First-principles data

Within SevenNet-0+D3(BJ) (machine-learned potential), NdLaO3 (P3m1) is found to have a modulus of rigidity (Hill average) of 35.23 GPa, a Hill Young's modulus EH of 96.12 GPa, a single-crystal elastic constant C11 of 190.5 GPa, a single-crystal elastic constant C12 of 124.6 GPa, a single-crystal elastic constant C13 of 83.95 GPa and a single-crystal elastic constant C33 of 134.6 GPa.
Within PET-OMAD-S (machine-learned potential), MgCu2-type SrAl2 (Fd-3m) is found to have a modulus of rigidity (Hill average) of 35.79 GPa, a Hill Young's modulus EH of 86.42 GPa, a single-crystal elastic constant C11 of 97.78 GPa, a single-crystal elastic constant C12 of 24.91 GPa, a single-crystal elastic constant C44 of 35.37 GPa and a Poisson's ratio (Voigt–Reuss–Hill average) of 0.207.
Within TPSS, WO3 (Pm-3m) is found to have a modulus of rigidity (Hill average) of 128.7 GPa, a Hill Young's modulus EH of 328.1 GPa, a single-crystal elastic constant C11 of 636.9 GPa, a single-crystal elastic constant C12 of 46.34 GPa and a single-crystal elastic constant C44 of 68.08 GPa.
Within CHGNet 0.3.0 (machine-learned potential), beta-lutetium disilicate is found to have a modulus of rigidity (Hill average) of 57.52 GPa, a Hill Young's modulus EH of 152.4 GPa, a Poisson's ratio (Voigt–Reuss–Hill average) of 0.325, a polycrystalline longitudinal elastic wave velocity vl of 6.005 km s⁻¹, a S-wave velocity of the polycrystalline material of 3.056 km s⁻¹ and a ΘD (elastic) of 437.0 K. Measurements on it find a Young's modulus of 198 GPa (beta (type C), ceramic, 300 K, nanoindentation).
La2GeSiO7 (Cm) was studied in SevenNet-0+D3(BJ) (machine-learned potential), where its modulus of rigidity (Hill average) equals 29.93 GPa, its Hill Young's modulus EH equals 81.97 GPa, its Poisson's ratio (Voigt–Reuss–Hill average) equals 0.369, its polycrystalline longitudinal elastic wave velocity vl equals 5.464 km s⁻¹, its S-wave velocity of the polycrystalline material equals 2.487 km s⁻¹ and its ΘD (elastic) equals 336.2 K.
Ti2TaBa3O9 (P4/mmm) was studied in SevenNet-l3i5 (machine-learned potential), where its modulus of rigidity (Hill average) equals 85.09 GPa, its Hill Young's modulus EH equals 211.7 GPa, its single-crystal elastic constant C11 equals 278.7 GPa, its single-crystal elastic constant C12 equals 99.32 GPa, its single-crystal elastic constant C13 equals 82.97 GPa and its single-crystal elastic constant C33 equals 183.0 GPa.
rock-salt GaP (Fm-3m) was studied in PET-OMat-S (machine-learned potential), where its modulus of rigidity (Hill average) equals 25.88 GPa, its Hill Young's modulus EH equals 71.07 GPa and its ΔE relative to Pa-3 equals 243.0 meV atom⁻¹. Experiment gives GaP (F-43m) a shear modulus of 55.3 GPa (isotropic average of measured elastic constants) and a Young's modulus of 142 GPa.
Mg2AsCl (R3m) was studied in DFT (PBE) (remark: doubtful), where its modulus of rigidity (Hill average) equals 6.91 GPa, its Hill Young's modulus EH equals 19.07 GPa, its single-crystal elastic constant C11 equals 56.31 GPa, its single-crystal elastic constant C12 equals 43.82 GPa, its single-crystal elastic constant C13 equals 14.02 GPa and its single-crystal elastic constant C33 equals 23.92 GPa.
Within SevenNet-l3i5 (machine-learned potential), CaMg3O8 (R-3) is found to have a modulus of rigidity (Hill average) of 55.54 GPa, a Hill Young's modulus EH of 141.3 GPa, a single-crystal elastic constant C11 of 185.6 GPa, a single-crystal elastic constant C12 of 70.62 GPa, a single-crystal elastic constant C13 of 54.18 GPa and a single-crystal elastic constant C33 of 203.4 GPa.
Within PBEsol+U, HfSr2GeO6 (Fm-3m) is found to have a modulus of rigidity (Hill average) of 107.4 GPa, a Hill Young's modulus EH of 269.0 GPa, a single-crystal elastic constant C11 of 332.9 GPa, a single-crystal elastic constant C12 of 105.2 GPa and a single-crystal elastic constant C44 of 103.3 GPa.
Within PBE+U, cubic caesium manganese fluoride (Pm-3m) (remark: not the ground state) is found to have a modulus of rigidity (Hill average) of 29.40 GPa, a Hill Young's modulus EH of 75.60 GPa, a single-crystal elastic constant C11 of 94.26 GPa, a single-crystal elastic constant C12 of 41.06 GPa, a single-crystal elastic constant C44 of 31.43 GPa and a largest local magnetic moment (spin contribution) of 4.692 Bohr magnetons. Measurements on it find an ordered moment of 4.77 μB (for Mn, 10 K, neutron powder diffraction).
Within SevenNet-l3i5 (machine-learned potential), MgGeN2 (P3m1) (on the lattice of MgSiN2) is found to have a modulus of rigidity (Hill average) of 58.47 GPa, a Hill Young's modulus EH of 159.2 GPa, a single-crystal elastic constant C11 of 294.4 GPa, a single-crystal elastic constant C12 of 171.3 GPa, a single-crystal elastic constant C13 of 115.2 GPa and a single-crystal elastic constant C33 of 332.5 GPa.